DFT results

compound  symmetry  system  measured  functional  remark  result
Na3V6N11  P4bm  -  -  r²SCAN  -  hole mass (harmonic mean over directions) 1.674 m_e
wurtzite AlN  -  -  band gap 5.9 eV  r2SCANh  -  computed smallest direct gap 5.585 eV
RhCo4Ni2  R3m  +1.5% biaxial strain in the (0001) plane  -  PBE  -  volume 11.8 Å³/atom
NbZr3O8  Pmmm  -  -  PBEsol  doubtful  density of states within about 0.4 eV of the Fermi level 0.325 states/eV per atom
Li2TaSbO6  R3  -  -  PBEsol  -  bulk modulus 143 GPa
Gd2AuSn4  P-4m2  constrained to the Gd2AuBi4 lattice  -  PBEsol  -  mean distance to the nearest neighbour 3.018 Å; mean distance from the Sn site to its first shell of neighbours 3.408 Å
TaCu5  R-3c  -  -  r²SCAN  -  density 10.89 g/cm³; mean distance to the nearest neighbour 2.553 Å; lattice constant a 4.534 Å; lattice constant c 25.64 Å; mean distance from the Ta site to its 12 nearest neighbours 2.627 Å
ZrGeO4  I-4m2  -  -  LDA  -  computed band gap 3.25 eV
NaSbO3  P4/mbm  -  -  MACE-MPA-0+D3(BJ) (machine-learned potential)  -  bulk modulus 149 GPa
SnO  -  sheet  -  PBE  -  mean distance to the nearest neighbour 2.128 Å; height between the outermost atoms 2.729 Å; lattice constant a 3.408 Å; mean distance from the Sn site to its 5 nearest neighbours 2.413 Å
LaBN2  P-1  -  -  r2SCAN+D3(BJ)  -  computed band gap 2.49 eV
Ba2VRuO6  Fmmm  -  -  PBE+U  -  net moment 0.00 μB/atom
Sn5Ge3O8  P4mm  ordered P4mm structure with 33% unlike-atom pairs  -  optB86b-vdW  -  computed smallest direct gap 0.913 eV
BeLa2Sb2Te  P-6m2  at 3 GPa  -  r2SCAN+SOC  -  mean electron mass 0.52 m_e
Al4HfZrC5  R3m  -0.8% biaxial strain parallel to (0001)  -  PBE  -  strain normal to the (0001) plane 0.337 %
ZrRuBi  P-62m  at 8 GPa  -  PBE  -  density of states within about 0.2 eV of the Fermi level 0.648 states/eV per atom
Ga6AlP3As4  R3m  -  -  SevenNet-l3i5 (machine-learned potential)  -  volume 22.4 Å³/atom
Pb2HfSnO6  I4mm  -  -  SevenNet-0 (machine-learned potential)  -  lowest optical phonon at the zone centre (negative if imaginary) -68.97 cm⁻¹
Cs2SrV4O12  P4/mmm  -1.5% uniaxial strain parallel to [001]  -  AM05  -  mean electron mass 2.30 m_e
KF  Fm-3m  +1.2% biaxial strain in the (111) plane  -  PBE  -  energy relative to the unstrained cell 0.567 meV/atom; mean in-plane stress, positive in tension 0.582 GPa
RbYHf2O6  P4/mmm  on the lattice of KYHf2O6  -  HSE06@PBE  -  computed band gap 4.85 eV
Ba3PbHf2O9  P4/mmm  -  -  MACE-MPA-0 (machine-learned potential)  -  energy of formation -2.96 eV/atom
CuGe3Te4  Cmmm  at 2 GPa  -  PBE  -  lattice constant a 8.165 Å; lattice constant b 11.60 Å; lattice constant c 4.104 Å; density 6.764 g/cm³; mean distance to the nearest neighbour 2.858 Å; shortest distance from Cu to its first shell of neighbours 2.816 Å
NbW  R-3m  -  -  SevenNet-0 (machine-learned potential)  doubtful: it relaxed to a cell whose proportions differ from the given one's by over 8%  volume 17.6 Å³/atom
SrPbHfTiO6  I-4  -  -  r²SCAN  -  computed band gap 2.94 eV
Pb2BiVO6  P4/mmm  at 6 GPa  -  HSE06  not the ground state  largest spin moment on one atom 0.772 μB
Na2Mn2Ge2O7  P-31m  -  -  PBE+U  -  energy of formation -2.07 eV/atom
PtGe2  Pnnm  -2% biaxial strain parallel to (001)  -  PBEsol  -  density of states within about 0.2 eV of the Fermi level 0.393 states/eV per atom; energy relative to the unstrained cell 10.62 meV/atom; mean in-plane stress, positive in tension -4.501 GPa
TiLi2Al  Fm-3m  -  -  SevenNet-l3i5 (machine-learned potential)  -  lowest optical phonon at the zone centre (negative if imaginary) 173.6 cm⁻¹
B2 TiFe  -  -  volume 13.18 Å³/atom (diffraction)  PBE  -  volume 12.9 Å³/atom
GeSnPCl  R3m  -  -  PBEsol  -  lowest optical phonon at the zone centre (negative if imaginary) 83.22 cm⁻¹
WP2  Cmc21  +3.6% shear strain between [010] and [001]  -  PET-MAD-S 1.6 (machine-learned potential)  -  energy relative to the unstrained cell 7.511 meV/atom; shear stress 4.485 GPa